With PET-OMat-S (machine-learned potential), we obtain for Ba₂TiRuO₆ (P4/mmm) (+1.5% biaxial strain in the (100) plane) an energy relative to the unstrained cell of 4.932 meV/atom and a mean in-plane stress, positive in tension of 3.930 GPa. Calculations on Cr₃MnSi₄ (R3) with DFT-LDA (remark: doubtful) yield a magnetic moment of 0.10 μB per atom. With MACE-MPA-0 (machine-learned potential), we obtain for Ge3Si3N8 (Pm) (-1% uniaxial strain along [001]) an energy relative to the unstrained cell of 0.890 meV/atom and a uniaxial stress, positive in tension of -2.440 GPa. Calculations on AgInV₂O₆ (P4/mmm) (at 16 GPa) with DFT (PBE) (remark: doubtful) yield a largest spin moment on one atom of 0.046 μB. Calculations on Ga₂AlAs₃ (Cm) with DFT (PBEsol) yield a formation energy of -0.35 eV per atom. Calculations on diindium trisulfide (In₂S₃) (R-3m) (-1.5% biaxial strain in the (0001) plane) with DFT-LDA (remark: without LO-TO splitting) yield a highest zone-center phonon of 304 cm⁻¹. In the lab, unstrained In2S3 (beta, I41/amd) shows a highest zone-centre phonon of 368 cm⁻¹ (300 K, Raman). Calculations on In₃NPAs (P3m1) with LDA (VWN) yield a density of states within about 0.2 eV of the Fermi level of 0.116 states/eV per atom. Calculations on Pb₄Sn₃Se₇ (R-3m) (R-3m order with 43% unlike pairs) with DFT-LDA yield a theoretical band gap of 0.00 eV. With vdW-DF-C09, we obtain for Li3In2 (R-3m) a volume of 18.8 Å³ per atom. In experiments on Li3In2 (R-3m), the volume is 19.18 Å³/atom (diffraction). With SevenNet-0 (machine-learned potential), we obtain for PdAuSn8 (C222) (remark: without LO-TO splitting) a highest zone-center phonon of 125 cm⁻¹. Calculations on LaBiRu₂O₆ (R32) (at 7.5 GPa) with revPBE yield a density of states within about 0.2 eV of the Fermi level of 0.509 states/eV per atom, a spin polarisation near the Fermi level of -69.96 % and a largest spin moment on one atom of 0.565 μB. Calculations on elemental iron (Fe) (I4/mmm) (-2.4% biaxial strain in the (110) plane) with DFT (PBEsol) yield a density of states within about 0.4 eV of the Fermi level of 1.378 states/eV per atom, a largest spin moment on one atom of 1.080 μB, an energy relative to the unstrained cell of 13.45 meV/atom and a mean in-plane stress, positive in tension of -8.562 GPa. Experimentally, unstrained Fe (γ (fcc)) has an ordered moment of 0.7 μB (for Fe, precipitates in fcc copper, 1.5-4.6 K, neutron diffraction). With DFT (PBE), we obtain for BiGaO3 (R-3c) (remark: doubtful: it includes the strain energy of another functional's geometry) a formation energy of -1.38 eV per atom. Calculations on a two-dimensional (2D) nanosheet of MoSSe (-1.5% biaxial strain in its plane) with DFT (r2SCAN) (remark: without LO-TO splitting) yield a highest zone-center phonon of 431 cm⁻¹. Calculations on Hf₃Al₃C₅ (P6₃/mmc) with DFT (PBEsol) yield a density of states within about 0.4 eV of the Fermi level of 0.083 states/eV per atom. With DFT (PBEsol), we obtain for HfZr3C4 (P4/mmm) a density of states within about 0.2 eV of the Fermi level of 0.146 states/eV per atom.